Calculated properties

Hf₄Ti₂C (P-3m1)
functional: r2SCAN
density: 10.65 g/cm³
cohesive energy: 6.35 eV/atom
states at Fermi level: 0.593 per eV per atom

MgCu2-type BaRh₂, wavelength: 633, thickness: 10
functional: PBEsol
chroma C*: 16
share of sunlight that a flat surface absorbs: 39 %
transmittance of daylight through a film 10 nm thick: 27 %
width of the hyperbolic range of photon energy: 0.00 eV
contrast of the reflectance between polarisations at 633 nm: 0 points
mean absorption of a small sphere in water from 400 to 700 nm: 16.8 μm² per μm³

PtS (P42/mmc)
functional: HSE06
volume: 19 Å³ per atom
experiment: volume 18.36 Å³/atom (diffraction)

CaGdIr₂H₄ (Amm2)
functional: r2SCAN
formation energy: -0.6 eV per atom

Th₃IrGa₂Al₃ (P-62m)
functional: r2SCAN
formation energy: -0.8 eV per atom

GaGeTe (P-3m1)
functional: r²SCAN+rVV10
density: 5.41 g/cm³
energy above competing phases: 0 meV/atom
cohesive energy: 3.48 eV/atom
experiment: GaGeTe (rhombohedral, R-3m): density 5.46 g/cm³ (calculated from lattice parameters, X-ray)

ZrSnF₆ (Fm-3m)
functional: HSE06
calculated band gap: 5.6 eV

LaAgCdP₂ (P3m1)
functional: r²SCAN+rVV10
density: 6.29 g/cm³
energy above competing phases: -19 meV/atom
cohesive energy: 3.99 eV/atom

Cs₂SiP₂ (Ibam)
functional: r2SCAN
electronic permittivity: 5.21

NaCu₂S₂ (Pnnm)
functional: r²SCAN+rVV10, from the optical spectrum
plasma energy of the free electrons: 3.46 eV

LaBiMn2O6 (R3)
functional: r2SCAN
largest atomic moment: 3.64 μB
magnetisation: 0.77 T
lead of parallel spins over the best other order: 25 meV per magnetic atom

Ca2TlN (R-3m)
functional: r2SCAN
phonon-limited resistivity at 300 K along the best direction in r2SCAN: 98.48 μΩ cm
ratio of the highest to the lowest resistivity by direction in r2SCAN: 25.38
phonon-limited resistivity at 77 K by Ziman's formula in r2SCAN: 35.79 μΩ cm
rise of the phonon-limited resistivity with temperature at 300 K in r2SCAN: 0.336 % per K
Drude lifetime of the electrons at 300 K in r2SCAN: 3.5 fs
plasma energy in r2SCAN: 3.09 eV